Sr2PdO3 (Immm) was studied in HSE06, where its theoretical energy band gap equals 2.04 eV.

Within HSE06, WAs2Te2O10 (C2/c) is found to have a theoretical energy band gap of 3.55 eV.

Within DD-r²SCANH with spin-orbit coupling, Na2AgAlP2 (Cmce) is found to have a theoretical energy band gap of 2.13 eV.

ScMg11Cd (C2/m) was studied in r2SCAN, where its theoretical energy band gap equals 0.00 eV.

Ca5Pb2MgBr16 (Cm) was studied in HSEsol, where its theoretical energy band gap equals 4.70 eV.

Within DD-r²SCANH with spin-orbit coupling, GaO (Pbca) is found to have a theoretical energy band gap of 4.08 eV.

Ca2Pt2Zn (Immm) was studied in r2SCAN, where its theoretical energy band gap equals 0.00 eV.

Within r²SCAN+rVV10, ZrPdCu (I4mm) is found to have a theoretical energy band gap of 0.00 eV.

Within HSE06, barite-type BaMnO4 is found to have a theoretical energy band gap of 1.76 eV.

Within HSE06 with spin-orbit coupling, SrMg2Bi2 (P-3m1) is found to have a theoretical energy band gap of 0.41 eV.

Within G0W0 with spin-orbit coupling, HgCd2SeS2 (Cmc21) is found to have a theoretical energy band gap of 1.47 eV.

BaCaPb (Pnma) was studied in r2SCAN, where its theoretical energy band gap equals 0.51 eV.

MgSb4Te7 (P-3m1) was studied in HSE06, where its theoretical energy band gap equals 0.42 eV.

Sr2LaBiO6 (P21/c) was studied in an optimally tuned hybrid with spin-orbit coupling, where its theoretical energy band gap equals 4.04 eV.

Within r2SCAN, BaLa2ZnO5 (I4/mcm) is found to have a theoretical energy band gap of 3.60 eV. Experimentally, BaLa2ZnO5 (I4/mcm) has an optical gap of 4.7 eV (roughly, from a Tauc plot for an indirect gap, at an unstated temperature, by diffuse reflectance, on a powder).

Mg5CdS6 (P31m) was studied in DD-RSH-CAM with spin-orbit coupling, where its theoretical energy band gap equals 5.04 eV.